Simulation summary

| Formula | Symmetry | Case | Theory | Remark | Result | lab value |
|---|---|---|---|---|---|---|
| PdNiGeSi | Pmm2, no. 25 | - | optB86b-vdW | - | density of states within about 0.2 eV of the Fermi level 0.306 states/eV per atom; mean Fermi velocity 6.206 10⁵ m/s | - |
| trichromium silicide | Pm3̄n, no. 223 | +2% biaxial strain parallel to (110), zero out-of-plane strain | SCAN | - | density of states within about 0.2 eV of the Fermi level 0.683 states/eV per atom | - |
| Ti₂MoN₃ | P3̄m1, no. 164 | - | r²SCAN | - | density of states within about 0.2 eV of the Fermi level 0.492 states/eV per atom | - |
| RuNiGaAl | P4mm, no. 99 | -3% biaxial strain parallel to (001), zero out-of-plane strain | r²SCAN | - | density of states within about 0.2 eV of the Fermi level 0.321 states/eV per atom; mean Fermi velocity 5.682 10⁵ m/s | - |
| Mo4GaCP2 | P-3m1 | - | PBEsol | - | density of states within about 0.2 eV of the Fermi level 0.669 states/eV per atom | - |
| B2 cobalt monoaluminide | - | - | r²SCAN | - | density of states within about 0.2 eV of the Fermi level 0.372 states/eV per atom; mean Fermi velocity 3.416 10⁵ m/s | - |
| Cu₅NiSn₂ | Pm, no. 6 | +0.8% [001] uniaxial strain | PBEsol | - | density of states within about 0.2 eV of the Fermi level 0.346 states/eV per atom; energy relative to the unstrained cell 0.340 meV/atom; uniaxial stress, positive in tension 1.004 GPa | - |
| TiTaO4 | P-4m2 | at 4 GPa | RPBE | - | density of states within about 0.2 eV of the Fermi level 0.654 states/eV per atom; spin polarisation near the Fermi level 86.28 %; largest spin moment on one atom 0.570 μB | - |
| WMoN₂ | P3̄m1, no. 164 | (101̄0)-plane biaxial strain: -1% | PBE | - | density of states within about 0.2 eV of the Fermi level 0.425 states/eV per atom; mean Fermi velocity 7.501 10⁵ m/s | - |
| Au₃In₂Pb | C2, no. 5 | - | PBE | - | density of states within about 0.2 eV of the Fermi level 0.390 states/eV per atom | - |
| CoPdF₄ | Cmmm, no. 65 | +1.5% biaxial strain parallel to (001), zero out-of-plane strain | PBE | - | density of states within about 0.2 eV of the Fermi level 1.194 states/eV per atom; spin polarisation near the Fermi level -55.08 %; largest spin moment on one atom 2.609 μB; energy relative to the unstrained cell 2.577 meV/atom; mean in-plane stress, positive in tension 2.664 GPa | - |
| AgAsSe₂ | R3̄m, no. 166 | P = 2 GPa | PW91 | - | density of states within about 0.2 eV of the Fermi level 0.122 states/eV per atom | - |
| Fe₂ZrSi₂ | I4/mmm, no. 139 | (001)-plane biaxial strain: +1.2% | LDA | - | density of states within about 0.2 eV of the Fermi level 0.704 states/eV per atom | - |
| Zr₂Tl₃Al₃ | P4̄m2, no. 115 | - | PW91 | - | density of states within about 0.2 eV of the Fermi level 0.512 states/eV per atom | - |
| CrMoN2 | P-3m1 | -2.25% biaxial strain in the (11-20) plane | PBE | doubtful | density of states within about 0.2 eV of the Fermi level 0.669 states/eV per atom; mean Fermi velocity 4.325 10⁵ m/s; energy relative to the unstrained cell 22.70 meV/atom; mean in-plane stress, positive in tension -17.84 GPa | - |
| layered perovskite Sr₂MoO₄ | I4/mmm, no. 139 | -2.4% [110] uniaxial strain | PBE | - | density of states within about 0.2 eV of the Fermi level 0.330 states/eV per atom | - |
| LaYTe₆ | - | 2D sheet, strained +1.5% along both in-plane axes | PBEsol | doubtful | density of states within about 0.2 eV of the Fermi level 0.278 states/eV per atom | - |
| Co₂Ni₂GeSi₃ | Pm, no. 6 | (001)-plane biaxial strain: +2.4% | PBEsol | - | density of states within about 0.2 eV of the Fermi level 0.399 states/eV per atom | - |
| TaMoN₂ | Pmm2, no. 25 | - | PW91 | - | density of states within about 0.2 eV of the Fermi level 0.399 states/eV per atom; mean Fermi velocity 4.322 10⁵ m/s | - |
| Pd5CoGe3 | Amm2 | - | PBEsol | - | density of states within about 0.2 eV of the Fermi level 0.500 states/eV per atom | - |
| Sb4PI | P4mm | - | LDA | - | density of states within about 0.2 eV of the Fermi level 0.493 states/eV per atom | - |
| TaSn | P3̄m1, no. 164 | - | r²SCAN+rVV10 | doubtful | density of states within about 0.2 eV of the Fermi level 0.486 states/eV per atom | - |
| copper(I) gallium oxide | P4mm, no. 99 | - | r²SCAN+rVV10 | - | density of states within about 0.2 eV of the Fermi level 0.343 states/eV per atom; mean Fermi velocity 5.280 10⁵ m/s | - |
| Ge₃C | C2/m, no. 12 | - | PBE | - | density of states within about 0.2 eV of the Fermi level 0.075 states/eV per atom | - |
| InBP2 | P3m1 | on the lattice of GaBP2 | WC | - | density of states within about 0.2 eV of the Fermi level 0.184 states/eV per atom; mean Fermi velocity 3.649 10⁵ m/s | - |
| copper monoxide | P4₂/mmc, no. 131 | - | RPBE | - | density of states within about 0.2 eV of the Fermi level 0.560 states/eV per atom; mean Fermi velocity 2.941 10⁵ m/s; shear modulus (Hill average) 21.22 GPa; Young's modulus (Hill average) 60.38 GPa; elastic constant C11 187.4 GPa; elastic constant C12 66.10 GPa | CuO (C2/c): shear modulus = 47 GPa (polycrystal, measured elastic data extrapolated to full density), Young's modulus = 125 GPa (polycrystal, measured elastic data extrapolated to full density) |
| C40 TaSi2 | P6422 | - | PBEsol | - | density of states within about 0.2 eV of the Fermi level 0.340 states/eV per atom | - |
| Heusler FeCo2Ge | Fm-3m | - | PBEsol | doubtful | density of states within about 0.2 eV of the Fermi level 0.889 states/eV per atom; spin polarisation near the Fermi level -56.72 % | - |
| dimanganese antimonide | P4/nmm, no. 129 | under +4.5% shear between [001] and [110] | revTPSS | not the ground state | density of states within about 0.2 eV of the Fermi level 0.818 states/eV per atom; spin polarisation near the Fermi level -38.97 %; largest spin moment on one atom 3.086 μB | unstrained Mn2Sb (Cu2Sb type, P4/nmm): ordered moment = 2.13 μB (for Mn, Mn I site) |
| HfMoSe3Te | P3m1 | +3% biaxial strain in the (0001) plane | LDA | - | density of states within about 0.2 eV of the Fermi level 0.335 states/eV per atom | - |
| Sr₂CuCl₄I₂ | I4/mmm, no. 139 | P = 4.5 GPa | rVV10 | - | density of states within about 0.2 eV of the Fermi level 0.253 states/eV per atom | - |
| MgZrHg₆ | P6̄m2, no. 187 | - | PBE | - | density of states within about 0.2 eV of the Fermi level 0.513 states/eV per atom | - |